Computed values

Compound & Symmetry & System & Theory & Result & experiment \\
\hline
In4AsP3 & P-43m & - & r²SCAN+rVV10 & incompressibility 68 GPa & - \\
Nb5Ta3BaO14 & Pmc2_1 & - & r²SCAN & incompressibility 200 GPa & - \\
LuLi3At6 & C2 & - & HSE & theoretical minimum direct band gap 3.73 eV & - \\
SnZnS2 & P6_3mc & - & r²SCANh & electronic part of the relative permittivity (εel) 7.40; min. optical phonon freq. (Γ point) 36 cm^-1; max. Gamma-point phonon frequency (incl. LO/TO splitting) 345 cm^-1 & - \\
beta-germanium telluride & - & carriers: holes & HSE06 without spin-orbit coupling, at 300 K & non-SOC HSE06 hole DOS mass 0.18 m_0 & - \\
lead(II) oxide (PbO) & P4/nmm & - & r²SCAN & volume 21.2 A^3/atom & volume 19.68 Å³/atom (77 K, diffraction) \\
Li3AgIn4Se4S4 & R3m & - & r²SCAN+rVV10 & volume 20.1 A^3/atom & - \\
Zr4Y2O11 & Cm & - & HSE & theoretical VBM–CBM gap 5.62 eV & - \\
Na5(BrO3)4F·2H2O & I4 & - & r²SCAN+rVV10 & E_f -0.85 eV/atom & - \\
Mg23Ba6Si & Fm-3m & - & r²SCAN & volume 29.9 A^3/atom & - \\
Ga3GeSbAs2 & Imm2 & - & r²SCAN+rVV10 & incompressibility 67 GPa & - \\
NiGeSi2O7 & P1 & - & r²SCAN+U & shear modulus 94 GPa; Young's modulus E 242 GPa & - \\
Cu3Dy3Sb4 & I-43d & - & r²SCAN & volume 21.7 A^3/atom & - \\
V2AlC MAX phase & P63/mmc & spin-orbit: if heavy & r²SCAN & phonon-limited resistivity at 300 K along the most conductive direction (r2SCAN, with any spin-orbit correction) 13.73 μΩ cm; ratio of worst-direction to best-direction resistivity in r2SCAN, after any SOC correction 4.52; ρph(77 K) from Ziman's resistivity formula 1.08 μΩ cm; phonon-limited TCR at 300 K (r2SCAN, including any SOC correction) 0.458 % per K; Drude relaxation time at 300 K (r2SCAN, with any spin-orbit correction) 15.6 fs; ħω_p (r2SCAN, incl. any SOC correction) 4.11 eV & - \\
CdCu2P8 & P1 & - & AMSET without the carriers' screening of phonons (r²SCAN's bands fitted to HSE06's, with spin-orbit coupling) & fraction of hole scattering due to polar phonons in the pure crystal at 300 K 96 %; AMSET peak σS² along the most favorable axis divided by σS² along the least favorable axis at equal p-type doping and 300 K 3.0; doping-optimised p-type AMSET power factor along the most favourable axis at 300 K 18.8 μW/(cm K²); AMSET-predicted p-type electrical conductivity at a carrier density of 10¹⁹ cm⁻³ and T = 300 K 131 S/cm; AMSET carrier mobility at a p-type doping level of 10¹⁹ cm⁻³ and T = 300 K 82 cm²/Vs & - \\
PaBi6Sr8SbO24 & P-1 & - & HSE & volume 15.4 A^3/atom & - \\